Computed values

PBEsol+D3 predicts that Al3BN3P in P3m1 has an atomic volume of 10.9 Å3/atom.
optB88-vdW predicts that TaWV2Ge2 in P4mm has an atomic volume of 15.2 Å3/atom.
PBEsol gives Ca2P2O7 in C2/m a hole conductivity effective mass (directional harmonic mean) of 2.480 m₀, a Hill shear modulus of 44.94 GPa, a polycrystalline Young's modulus (Hill) of 116.7 GPa, a Poisson's ratio (Hill) of 0.298 and an aggregate compressional wave velocity VP of 7.277 km s⁻¹.
HISS gives D022 VPd3 (ε_biax = -2% in the (001) plane) (remark: doubtful) an atomic volume of 14.8 Å3/atom. Experimentally, unstrained VPd3 (I4/mmm) has a volume of 14.34 Å³/atom (diffraction).
LDA predicts that AlN in P4_2/mnm (at a pressure of 3 GPa) has a computed lowest direct band-gap energy E_dir of 4.020 eV. In the lab, AlN (F-43m) shows a smallest direct gap of 5.93 eV (film, spectroscopic ellipsometry).
MACE-MPA-0 (machine-learned potential) predicts that LaCuS2 in Pmma has a formation energy of -1.33 eV atom⁻¹.
r2SCAN gives TiW3 in P4/nmm an atomic volume of 16.1 Å3/atom.
PBEsol gives c-Zr3N4 in I-43d (-0.5% biaxial strain in the (110) plane) a strain energy of 0.822 meV per atom and a mean in-plane stress (negative in compression) of -2.485 GPa.
GFN1-xTB (tight binding) predicts that GeSi6C in P3m1 (ε_biax = +1% in the (0001) plane) has an atomic volume of 19.8 Å3/atom.
r2SCAN gives TiW2CN2 in P3m1 a cell parameter a of 2.885 Å, a c-axis lattice parameter of 8.459 Å, a crystal density of 12.40 g/cm3 and a mean nearest-neighbor separation of 2.150 Å.
PBEsol predicts that Mo2PtPd3 in Pmm2 has a crystal density of 13.38 g/cm3, a mean nearest-neighbor separation of 2.706 Å, a cell parameter a of 2.733 Å, a unit-cell parameter b of 3.921 Å, a c-axis lattice parameter of 8.182 Å and an average nearest-neighbor distance at the 12-coordinate Mo site of 2.742 Å.
HSE06 predicts that Mg2ZrN2 in P-3m1 has a density of states within about 0.2 eV of the Fermi energy of 0.172 states/eV per atom.
PBEsol predicts that PtPd in P-6m2 has an electron-phonon resistivity at 300 K of 17.8 μΩ·cm.
rVV10 predicts that MoSnSSe3 in P3m1 has a lowest zone-center optical phonon frequency (negative if imaginary) of 21.60 1/cm.
PBEsol predicts that In2NP in P3m1 (at a pressure of 1.5 GPa) has an atomic volume of 19.7 Å3/atom.
PET-MAD-S 1.6+D3(BJ) (machine-learned potential) predicts that In3Se2SF3 in R32 (remark: without LO-TO splitting) has a highest phonon wavenumber at q = 0 (without LO–TO splitting) of 388 1/cm.
rVV10 predicts that 3R-TaS2 in R3m (ε_biax = -1% in the (0001) plane) has an atomic volume of 19.7 Å3/atom. Experimentally, unstrained TaS2 (Fmm2) has a volume of 35.06 Å³/atom (diffraction).
HSE06 gives TiPdIn in P63/mmc (on the lattice of TiPdAl) a density of states within about 0.2 eV of the Fermi energy of 0.443 states/eV per atom.
LDA (VWN) gives FePt2Zn in P4/mmm a density of states within about 0.2 eV of the Fermi energy of 0.487 states/eV per atom, a Fermi velocity averaged over the Fermi surface of 5.525 10⁵ m/s, a spin polarization near the Fermi level of -38.24 % and a max. atomic spin moment ms of 2.956 μ_B.
r2SCAN gives In4Co in I4/m (lattice fixed to that of Mg4Co) a computed bandgap energy of 0.00 eV.
r2SCAN gives TiSn in P6_3/mmc an atomic volume of 22.2 Å3/atom.
SCAN predicts that Cs2AgCl7 in I4/mmm (uniaxial [001] strain of +1.6%) has a computed lowest direct band-gap energy E_dir of 1.149 eV.
r2SCAN gives Mg2Cd3Se2Te3 in Imm2 (at a pressure of 8 GPa) a cell parameter a of 4.343 Å, a unit-cell parameter b of 4.326 Å, a c-axis lattice parameter of 29.53 Å, a crystal density of 5.547 g/cm3, a mean nearest-neighbor separation of 2.588 Å and a minimum distance from Mg to its nearest neighbors of 2.477 Å.
r2SCAN+D3(BJ)-ATM predicts that chalcopyrite AgAlS2 has an average ε∞ of 5.287, a long-wavelength index of refraction (isotropic average) of 2.299 and a refractive index difference ne − no of -0.078. When it is measured, the refractive index is 2.3 (chalcopyrite).
PBEsol gives Al5PSb4 in I-4 (ε_biax = -1.2% in the (001) plane) an atomic volume of 26.9 Å3/atom.
HSE06 gives B4PAs2Sb in Pmm2 a computed bandgap energy of 1.29 eV.
PET-OMAD-S (machine-learned potential) predicts that SiSn3O8 in C2/m has a Hill shear modulus of 104.3 GPa, a polycrystalline Young's modulus (Hill) of 267.1 GPa, a Poisson's ratio (Hill) of 0.280, an aggregate compressional wave velocity VP of 7.266 km s⁻¹, a speed of sound (shear waves, polycrystal) of 4.018 km s⁻¹ and a θD from elastic constants of 599.9 K.
HSE06 gives Zn2GeO4 in Imma (remark: without LO-TO splitting) a highest phonon wavenumber at q = 0 (without LO–TO splitting) of 712 1/cm. Experiment gives Zn2GeO4 (R-3) a highest zone-centre phonon of 802 cm⁻¹ (micro-Raman).
PBEsol gives Rb2VCl3F in Immm (+2.4% strain along [001], no Poisson relaxation) (remark: not the ground state; without LO-TO splitting) a highest phonon wavenumber at q = 0 (without LO–TO splitting) of 337 1/cm.
r2SCAN predicts that TaW in Pmm2 has a crystal density of 17.64 g/cm3, a mean nearest-neighbor separation of 2.637 Å, a cell parameter a of 5.152 Å, a unit-cell parameter b of 5.172 Å, a c-axis lattice parameter of 5.155 Å and a mean distance between the Ta site and its first-shell neighbors of 2.974 Å.
LDA predicts that Ba2Mn2FeCoP4 in C222 has a density of states within about 0.4 eV of the Fermi energy of 0.800 states/eV per atom.
PBEsol predicts that Mg2CdZn2Te5 in Imm2 has an incompressibility of 42 GPa.